Within HSE06 hybrid DFT, a Cd atom occupying a Mg lattice site in rock-salt magnesium selenide (sublattice concentration 1/27) is found to have a calculated max. energy gap near EF of 2.707 eV and a calculated E_LUMO − E_HOMO of 2.707 eV. In the lab, undoped MgSe (zincblende, F-43m) shows a band gap of 4.0 eV.
Hg2Zn2S3Se in #8 was studied in r2SCAN meta-GGA, where its calculated max. energy gap near EF equals 0.786 eV and its calculated E_LUMO − E_HOMO equals 0.786 eV.
An As atom occupying a P lattice site in K4BeP2 in #166 (sublattice concentration 1/14) was studied in r2SCAN50, where its calculated max. energy gap near EF equals 3.853 eV and its calculated E_LUMO − E_HOMO equals 3.853 eV.
Within DFT (PBEsol), MgCoCrS4 in #74 is found to have a calculated max. energy gap near EF of 0.315 eV and a calculated E_LUMO − E_HOMO of 0.315 eV.
Within HSE06 hybrid DFT, lutetium(III) telluride in #148 is found to have a calculated max. energy gap near EF of 1.649 eV and a calculated E_LUMO − E_HOMO of 1.649 eV.
A neutral Ge-on-Ir antisite in IrGeSe in P-1 (36-atom cell) was studied in HSE06 hybrid DFT, where its calculated max. energy gap near EF equals 0.566 eV and its calculated E_LUMO − E_HOMO equals 0.000 eV.
An In atom occupying a Si lattice site in BaSr2MgSi2O8 in #164 (sublattice concentration 1/6) was studied in RS-DDH (remark: doubtful), where its calculated max. energy gap near EF equals 3.572 eV.
Within r2SCAN meta-GGA, ordered PbS0.25Se0.75 in #65 is found to have a calculated max. energy gap near EF of 0.614 eV and a calculated E_LUMO − E_HOMO of 0.614 eV.
Co substituting for Cu in Sr2Cu2HfSe5 in C2/m (25% Co) was studied in GW (G0W0@r2SCAN), where its calculated max. energy gap near EF equals 0.200 eV and its calculated E_LUMO − E_HOMO equals 0.200 eV.
Within WC, a Sb atom occupying a S lattice site (site 1 of 3) in hexagonal gallium(III) sulfide (sublattice concentration 1/18) is found to have a calculated max. energy gap near EF of 0.929 eV and a calculated E_LUMO − E_HOMO of 0.000 eV. When undoped Ga2S3 (monoclinic, Cc) is measured, the band gap is 3.05 eV (single crystal, 300 K, thermoreflectance).
Si substituting for P in Mg3Pb3P2TeO14 in P321 (1 in 4) was studied in ωB97X (remark: doubtful: a hybrid seldom loses a moment, so this one has probably kept a false state from its start), where its calculated max. energy gap near EF equals 7.171 eV, its calculated E_LUMO − E_HOMO equals 0.000 eV, its net μ_spin per cell equals 0.000 Bohr magnetons and its maximum local spin moment equals 0.000 Bohr magnetons. Experimentally, undoped Mg3Pb3P2TeO14 (trigonal, P321) has a band gap of 4.96 eV.
Within r2SCAN+D3(BJ), ScInAlN3 in P2/m is found to have a calculated max. energy gap near EF of 1.856 eV and a calculated E_LUMO − E_HOMO of 1.856 eV.
Within vdW-DF, a Ge atom occupying a vanadium lattice site in scandium vanadate in #15 (sublattice concentration 1/4) is found to have a calculated max. energy gap near EF of 2.265 eV and a calculated E_LUMO − E_HOMO of 0.000 eV. Measurements on undoped ScVO4 (I41/amd) find an optical gap of 3.49 eV (77 K, lowest band of the luminescence excitation spectrum).
Ag2Ga2Se3Po in #5 was studied in HSE06 hybrid DFT, where its calculated max. energy gap near EF equals 0.979 eV and its calculated E_LUMO − E_HOMO equals 0.979 eV.
Hf3TiS7Se in #8 was studied in r2SCAN+D3(BJ), where its calculated max. energy gap near EF equals 0.686 eV and its calculated E_LUMO − E_HOMO equals 0.686 eV.
Within HISS, stannite-type Cu2HgGeS4 is found to have a calculated max. energy gap near EF of 1.548 eV and a calculated E_LUMO − E_HOMO of 1.548 eV. In the lab, Cu2HgGeS4 (high-temperature orthorhombic, Pmn21) shows a band gap of 1.6 eV.